First-principles data

Q: What does HSEsol give for a nanosheet of GeSbSe (C2/m, monoclinic) (2-layer)?
A: The E_vac − E_CBM is 4.2 eV.

Task: estimate the HSE12s result for Cu2NiLa (P-1, triclinic).
Answer: density of states N(E) averaged over approximately E_F ± 0.2 eV 0.399 states/eV per atom

Q: What does PBEsol give for a (111) film of EuPd3 (about 7 Å thick, with Y for the outermost Eu)?
A: The density of states N(E) averaged over approximately E_F ± 0.2 eV is 1.262 states/eV per atom, the DOS spin polarization near E_F is 62.58 % and the maximum site-projected spin moment is 6.394 μB.

Task: estimate the LDA result for the (11-20) facet of Ga2Mo3TiC2 (P3m1, trigonal) (4.5 Å thick layer).
Answer: work function 4.2 eV

Task: estimate the LDA result for HfCu2 (I4/mmm).
Answer: density of states N(E) averaged over approximately E_F ± 0.4 eV 0.439 states/eV per atom

Q: What does r2SCAN give for a neutral vacant Ta site (Va_Ta) in PdNbTa (P4/nmm, tetragonal) (pure-element reservoirs, 24-atom supercell)?
A: The formation energy E_f is 3.0 eV.

Q: What does PBEsol give for a neutral Ga-on-In antisite (site 5 of 5) in In5Ga2As7 (P1) (28-atom cell, from the pure elements)?
A: The formation energy E_f is -0.2 eV.

Task: estimate the LDA result for La4Te2SeS (P2/m).
Answer: density of states N(E) averaged over approximately E_F ± 0.4 eV 0.570 states/eV per atom

Task: estimate the LDA result for the (010) surface of TaNbP2 (Pc) (14.1 Å film) (remark: doubtful: it includes the strain energy of another functional's geometry).
Answer: γ_surf 2.8 J m-2

Q: What does r2SCAN give for Fe2C (Pbcm, orthorhombic)?
A: The unit-cell parameter a is 4.530 Å, the b-axis lattice constant is 4.961 Å, the c is 4.847 Å, the ρ_calc is 7.544 g/cm³, the average nearest-neighbor distance is 1.946 Å and the min. internuclear distance is 1.941 Å.
When Fe2C (phase not stated) is measured, the density is 7.185 g/cm³ (X-ray).

Task: estimate the vdW-DF-cx result for the (101) facet of InIr4Sc5 (P4/mmm, tetragonal) (9.2 Å thick layer) (remark: doubtful: it includes the strain energy of another functional's geometry).
Answer: γ_surf 2.4 J m-2

Q: What does PET-OMAD-S (machine-learned potential) give for HfTi3Ta4Si4 (Amm2)?
A: The B_0 is 156 GPa.

Q: What does HSE06 give for GaY3S6 (Cmc21, orthorhombic)?
A: The calculated largest gap near E_F is 3.091 eV and the calculated energy separation between the highest filled and lowest empty states is 3.091 eV.
Measurements on it find a band gap of 2.88 eV (powder, optical absorption edge).

Q: What does r2SCAN give for Cu4PdPt4 (I4/mmm, tetragonal)?
A: The unit-cell parameter a is 8.003 Å, the c is 3.862 Å, the ρ_calc is 15.32 g/cm³, the average nearest-neighbor distance is 2.614 Å and the min. internuclear distance is 2.561 Å.

Task: estimate the r2SCAN result for Au2CaGeS4 (I222, orthorhombic).
Answer: volume 24 Å³ per atom

Q: What does SevenNet-l3i5 (machine-learned potential) give for AlCu2Co2 (I4/mmm, tetragonal) (remark: doubtful: it relaxed to a cell whose proportions differ from the given one's by over 8%)?
A: The lowest zone-centre optic mode frequency (negative when imaginary) is 154.4 cm⁻¹.